SmCsSe2 (space group #166) by PBEsol → elastic constant C12 20.42 GPa, elastic constant C13 22.86 GPa, elastic constant C33 62.07 GPa, elastic constant C44 20.09 GPa, largest on-site spin moment 5.318 Bohr magnetons, isotropic Poisson ratio (VRH) 0.295
C6H16O14 (space group #2) by HSE06+D3 → unit-cell parameter a 6.104 Å, b 6.920 Å, lattice parameter c 7.211 Å, density 2.002 g cm⁻³, average nearest-neighbor distance 1.049 Å, minimum distance from H to its nearest neighbors 0.971 Å
C3H9ClSi (space group #11), at 4 GPa by r²SCAN+D3(BJ) → directionally averaged hole effective mass (harmonic mean) 1.422 m₀
TlSbF6 (space group #148) by PBEsol → calculated minimum direct energy gap 4.274 eV
SrGe2Te3 (space group #164) by HSE06 → bulk modulus 45 GPa
ferroelectric thiourea (CH4N2S), at 4 GPa by r²SCAN0 → calculated minimum direct energy gap 5.292 eV
SrCuO6I (space group P-31c), -3% biaxial strain in the (0001) plane by LDA → calculated energy band gap 0.0 eV
MgV2S4 (space group #58) by r2SCAN → formation energy -1.2 eV/atom
Ta5Fe4Co (space group #123) by OFR2 → magnetic moment 0.6 Bohr magnetons per atom
YLu2TaO7 (space group #63) by HSE06 → formation energy -3.6 eV/atom
C10H8N2S2 (space group P21/c), at 1 GPa by rVV10 → average volume per atom 10 Å³ per atom [experiment: C10H8N2S2 (P21/c) at ambient pressure: volume 10.94 Å³/atom (153 K, diffraction)]
CoRhAl6 (space group #160) by r2SCAN → density of states N(E) averaged over approximately EF ± 0.2 eV 0.435 states/eV per atom, spin polarization near the Fermi level -13.17 %, largest on-site spin moment 1.553 Bohr magnetons
Ir8Ni (space group #139), ε_biax = -1% in the (110) plane by r2SCAN → average volume per atom 14 Å³ per atom
Co5PdFe2 (space group R3m) by r2SCAN → density of states N(E) averaged over approximately EF ± 0.2 eV 0.774 states/eV per atom, spin polarization near the Fermi level -65.20 %, largest on-site spin moment 2.997 Bohr magnetons
NbPt (space group P4/nmm) by LDA → density of states N(E) averaged over approximately EF ± 0.2 eV 0.644 states/eV per atom, average band velocity magnitude at EF 4.464 10⁵ m/s
Mg6Te5Se (space group #12) by SevenNet-l3i5 (machine-learned potential) → average volume per atom 26 Å³ per atom
In2Ga2PAs3 (space group #216) by PET-OMAD-S (machine-learned potential) → average volume per atom 25 Å³ per atom
TiN (space group #187) by SCAN+rVV10 → calculated energy band gap 0.0 eV [experiment: TiN (phase not stated): band gap 0 eV (metallic, no gap)]
KNbO3 (space group #38), sheared by +1.5% between the [001] and [100] axes by HSE06 (remark: doubtful: the cells may differ in a second way, such as a distortion that only some of them made, so their differences needn't come from the stated change) → electron effective mass 0.56 m₀
Sc2CoGaGe (space group #12), in the Sc2CoSiGe lattice by SG4 → density of states N(E) averaged over approximately EF ± 0.2 eV 0.687 states/eV per atom
ScPd2 (space group #227) by v2-sregTM → density of states N(E) averaged over approximately EF ± 0.2 eV 0.717 states/eV per atom
TiCuAl2 (space group #123), in the TiPtAl2 lattice by r2SCAN → average nearest-neighbor distance 2.673 Å, average Cu-site bond length (12 nearest neighbors) 2.709 Å
HgPb3Se2Te2 (space group #65) by SevenNet-l3i5 (machine-learned potential) → average volume per atom 31 Å³ per atom
CO2-III, at 4 GPa by PBEsol+D3 → calculated energy band gap 6.0 eV